First-principles data

Compound	Space group	Case	Theory	V/N [Å3/atom]	experiment
ThAl2C	R-3m, no. 166	-	MACE-MPA-0 (machine-learned potential)	18.9	-
Fe3PdN	Pm-3m	+1.5% biaxial strain in the (001) plane	MACE-MPA-0 (machine-learned potential)	11.5	-
Te	Pm-3m, no. 221	at 1 GPa	PBEsol	30.6	Te (P3121) at ambient pressure: volume = 33.99 Å³/atom (diffraction)
Ba2Hf2N3F3	P-4m2, no. 115	-	PET-MAD-S 1.6 (machine-learned potential)	15.5	-
ordered Sn0.5Ge0.25Si0.25O2	R3m, no. 160	-	rigid-ion Morse (force field)	23.6	-
4H-SiC	-	(10-10)-plane biaxial strain: +0.5%	MACE-MPA-0 (machine-learned potential)	10.7	unstrained SiC (R3m): volume = 10.33 Å³/atom (diffraction)
Cu2In2SnSb	P-4m2, no. 115	(001)-plane biaxial strain: +4.5%	SevenNet-0 (machine-learned potential)	23.7	-
ZrNbSiGe	Pmm2, no. 25	at 12 GPa	MACE-MPA-0 (machine-learned potential)	16.3	-
ordered PbSe0.5Te0.5	R-3m, no. 166	-	PET-OMat-S (machine-learned potential)	32.6	-
TiWSi4	Amm2	-1.2% biaxial strain in the (001) plane	PET-OMat-S (machine-learned potential)	14.0	-
Pd2Si	P6_3/mmc, no. 194	at 6 GPa	optB86b-vdW	13.7	Pd2Si (P-62m) at ambient pressure: volume = 13.94 Å³/atom (diffraction)
HfSnSi2O8	I-4m2, no. 119	-	MACE-MPA-0 (machine-learned potential)	11.0	-
ordered W0.5Mo0.5Al5	P312, no. 149	-	PET-OMAD-S (machine-learned potential)	15.1	-
PtNi5Ge2Si4	Pm	-	MACE-MPA-0 (machine-learned potential)	12.6	-
TiO2	C2221	-	rigid-ion Morse (force field)	23.3	TiO2 (P42/mnm): volume = 10.40 Å³/atom (diffraction)
ordered Ge0.25Si0.75O2	C2, no. 5	(001)-plane biaxial strain: +2.4%	PET-OMAD-S (machine-learned potential)	15.5	-
Heusler MnNi2Sn	-	ε_[110] = -1%, uniaxial	PBEsol	13.2	unstrained MnNi2Sn (Fm-3m): volume = 13.85 Å³/atom (diffraction)
ordered MoS0.5Se1.5	P-3m1, no. 164	-	optB88-vdW	20.6	-
TiTaAl2	Pmmm, no. 47	at 3 GPa	SevenNet-0 (machine-learned potential)	16.1	-
matlockite-type BaFCl	P4/nmm	at 0.5 GPa	PBEsol+D3	22.1	BaFCl (P4/nmm) at ambient pressure: volume = 23.56 Å³/atom (diffraction)
ordered Cd0.2Zn0.8Se	I-4m2, no. 119	(100)-plane biaxial strain: -1%	PBE+D3	23.7	-
pyrite-type ZnSe2	Pa-3	-2% uniaxial strain along [110]	PET-OMat-S (machine-learned potential)	21.5	-
ordered W0.8Mo0.2N	P-6m2, no. 187	ε_[0001] = +2%, uniaxial	PBEsol	10.2	-
AlBAs2	Cm, no. 8	(001)-plane biaxial strain: +1.5%	PET-MAD-S 1.6 (machine-learned potential)	19.7	-